1. L10 PtFe (space group P4/mmm): PW91 net magnetization 1.68 μB per atom; vs expt.: net moment = 1.7 μB/atom
2. Heusler Co$_{2}$MnSb: PBE net magnetization 1.50 μB per atom
3. SrFeO$_{2}$ (space group P4/mmm): r²SCAN net magnetization 0.87 μB per atom
4. WVSeSTe$_{2}$ (space group P3m1), 1 + 1 superlattice: PBE+D3(BJ) net magnetization 0.14 μB per atom
5. CoNiCu (space group P3m1): PBE net magnetization 0.73 μB per atom
6. K$_{2}$Cu$_{2}$MnCdS$_{4}$ (space group P$\bar{4}$m2), 2 + 2 superlattice: PBEsol net magnetization 0.50 μB per atom
7. MnS2, sheet, two layers, turned 180°, S over S: r²SCAN net magnetization 1.00 μB per atom
8. FePdNi$_{2}$ (space group P4/mmm): r²SCAN net magnetization 1.27 μB per atom
9. Ir2Cu3Ni3 (space group P2/c), 2 + 2 superlattice: PBE net magnetization 0.24 μB per atom
10. WFe$_{2}$Al (space group Fm$\bar{3}$m): PBE net magnetization 0.22 μB per atom
11. Mn$_{2}$Cu$_{2}$Cd$_{2}$AlIn (space group P4mm), 1 + 1 superlattice: LDA net magnetization 0.70 μB per atom
12. VTe$_{2}$, ultrathin sheet, two layers, turned 180°, Te over a deeper Te: PBE+D3(BJ) net magnetization 0.25 μB per atom